{"compound": "ordered Cd0.5Zn0.5S", "space_group": "P3m1, No. 156", "system": "+1.5% [1-100] uniaxial strain", "method": "GLLB-SC", "computed band gap [eV]": 2.50}
{"compound": "Cd3In2GeO8", "space_group": "Cm", "system": "-2% uniaxial strain along [100]", "method": "DFT-LDA", "a [Å]": 17.64, "unit cell dimension b [Å]": 3.372, "cell parameter along the c axis [Å]": 6.204, "density ρ [g/cc]": 6.952, "mean nearest-neighbour (NN) spacing [Å]": 2.015, "distance from oxygen to the closest atom in its first coordination shell [Å]": 1.766}
{"compound": "defect stannite ZnIn2Se4", "space_group": "I-42m, No. 121", "method": "GGA-PBE", "computed band gap [eV]": 0.83, "experimental value": "ZnIn2Se4 (I-42m): band gap = 2.0 eV (film, 295 K, optical absorption)"}
{"compound": "Cu1 In1 O8 W2", "space_group": "P2, No. 3", "method": "GGA-PBEsol", "computed lowest direct band-gap energy E_dir [eV]": 0.700}
{"compound": "zinc blende BeSe", "method": "PET-OMAD-S (machine-learned potential)", "Hill shear modulus [GPa]": 51.24, "E_VRH [GPa]": 125.4, "C11 [GPa]": 124.1, "C12 [GPa]": 51.63, "C44 [GPa]": 64.61, "ν_H": 0.224}
{"compound": "Ba2 O6 Sn1 Ti1", "space_group": "P4/mmm, No. 123", "method": "CHGNet 0.3.0+D3(BJ) (machine-learned potential)", "atomic volume [Å^3/atom]": 13.7}
{"compound": "O4 Ti1 V1", "space_group": "I-4m2, No. 119", "system": "biaxially strained by -2.4% in the (110) plane", "method": "PET-OMat-S (machine-learned potential)", "ΔE vs. the undeformed cell [meV atom⁻¹]": 8.622, "half-trace of the in-plane stress tensor (compression negative) [GPa]": -5.067}
{"compound": "gahnite (ZnAl2O4)", "system": "+2.4% equibiaxial strain in (001), other strain components zero", "method": "r²SCAN", "ΔE vs. the undeformed cell [meV atom⁻¹]": 14.80, "half-trace of the in-plane stress tensor (compression negative) [GPa]": 10.26}